DFT results

Compound & Space group & Case & Functional & Remark & Result & expt. \\
\hline
AlLi$_{4}$H$_{3}$O$_{2}$ & R-3m & - & r²SCAN+D4 & - & energy relative to competing phases 40 meV/atom & - \\
cubic Ti$_{2}$CuS$_{4}$ & - & - & PBEsol & - & mean atomic volume 17.2 A^3/atom & volume = 17.89 Å³/atom (293 K, diffraction) \\
monoclinic Sm$_{2}$SiO$_{4}$Te & - & - & r2SCAN & - & highest principal lattice thermal conductivity (LTC) at 300 K from an r2SCAN phonon BTE calculation 2.39 W m⁻¹ K⁻¹; phonon mean free path at 50% cumulative lattice thermal conductivity at 300 K (BTE, r2SCAN) 32.5 nm; isotopically pure average lattice thermal conductivity at 300 K (r2SCAN, BTE) 1.99 W m⁻¹ K⁻¹; fractional four-phonon contribution to the inverse lifetime of heat-carrying phonons at 300 K from Boltzmann transport theory at the r2SCAN level 9 % & - \\
TiZr$_{3}$N$_{4}$ & R-3m & - & PBEsol & - & electron-phonon-coupling-weighted log-average phonon energy 31.9 meV; London penetration depth λ$_{L}$ in the clean limit 36 nm; clean-limit coherence length 71 nm; spread of SC gap Δ(k) over the FS 34 %; electron–phonon coupling constant times mean square phonon energy 1131 meV² & - \\
Li3Sb(BO3)2 & P21/c & - & r2SCAN & - & mass density 3.45 g/cm^3; energy relative to competing phases 129 meV/atom; cohesive energy 5.22 eV per atom & - \\
TiScN$_{2}$ & P4/nmm & - & r2SCAN & - & smallest eigenvalue of the plasma frequency tensor 1.91 eV; solar-weighted absorptance of a planar surface 47 %; luminous transmittance in daylight (200 nm film) 1 %; plasma frequency anisotropy ω$_{p}$,mid/ω$_{p}$,max along the principal axes 1 & - \\
K16Si7O12 & P-43n & - & r2SCAN & - & mass density 2.45 g/cm^3; cohesive energy 3.99 eV per atom & - \\
Cs2PdC2 & P-3m1 & temperature: 300 & PET-OMAD, anharmonic (SCPH), static frequency at 300 K (on a structure that the potential relaxed and DFT didn't) & - & static-limit frequency of the softest q = 0 optical phonon at 300 K from SCPH with a machine-learned force field 25 cm^-1 & - \\
BaMg5In2Te & I4/mmm & - & r²SCAN+rVV10 & - & spectral width of the hyperbolic region 0.33 eV; chroma √(a*² + b*²) 2; L* 89; a* (CIE 1976 L*a*b*) 1; b* (yellowness/blueness) -2; smallest eigenvalue of the plasma frequency tensor 1.18 eV & - \\
TlCs$_{3}$Br$_{4}$ & Pmmm & - & r²SCAN+rVV10 & - & mean atomic volume 36.7 A^3/atom & - \\
NiMg$_{6}$Si$_{2}$ & P-62m & - & PBE & - & heat of formation -0.09 eV per atom & - \\
Rb$_{2}$ZnCl$_{4}$ (rubidium tetrachlorozincate) & Pnma & - & r²SCAN+rVV10 & - & computed VBM–CBM gap 5.15 eV & - \\
BaSrNb2O6 & P4/mmm & - & r2SCAN & - & mass density 6.25 g/cm^3; energy relative to competing phases 1 meV/atom; cohesive energy 6.48 eV per atom; total density of states (TDOS) at E$_{F}$ 0.25 per eV per atom & - \\
RhTi$_{2}$B$_{2}$ & Pbam & - & r2SCAN & - & mass density 6.66 g/cm^3; energy relative to competing phases 34 meV/atom; cohesive energy 6.40 eV per atom; total density of states (TDOS) at E$_{F}$ 0.46 per eV per atom & - \\
NaLaO2 & R-3m & - & r2SCAN & - & computed minimum direct energy gap 4.92 eV & - \\
Ti$_{3}$La$_{2}$SrO$_{10}$ & Cmcm & - & r2SCAN & without LO-TO splitting & highest optical phonon frequency at Γ 891 cm^-1 & - \\
Heusler SnNi$_{2}$Sc & Fm-3m & - & r2SCAN & - & mass density 7.80 g/cm^3; cohesive energy 4.68 eV per atom; total density of states (TDOS) at E$_{F}$ 0.57 per eV per atom & - \\
CuSr$_{2}$O$_{2}$Cl & R-3m & - & r2SCAN & - & mass density 3.99 g/cm^3; energy relative to competing phases -1 meV/atom; cohesive energy 4.80 eV per atom & - \\
Al$_{2}$Ru$_{2}$LaB & P4/mmm & - & r²SCAN with the coupling to phonons & - & electronic heat capacity coefficient γ$_{el}$ (r2SCAN functional) 5.61 mJ/(mol K²) & - \\
Na$_{3}$K$_{7}$Cl$_{10}$ & Cmmm & - & PBEsol, of the electrons alone, at long wavelengths & - & n 1.559; birefringence 0.002 & - \\
ZrIBr & P-6m2 & - & r²SCAN+rVV10 & - & net magnetic moment μ 0.00 μ_B/atom & - \\
SbTe & Fm-3m & - & r²SCAN+rVV10 & - & mean atomic volume 30.8 A^3/atom & - \\
AuMg$_{2}$ & Pnma & - & r2SCAN & - & heat of formation -0.52 eV per atom & - \\
InTe2 & P-3m1 & - & r2SCAN & - & net magnetic moment μ 0.00 μ_B/atom & - \\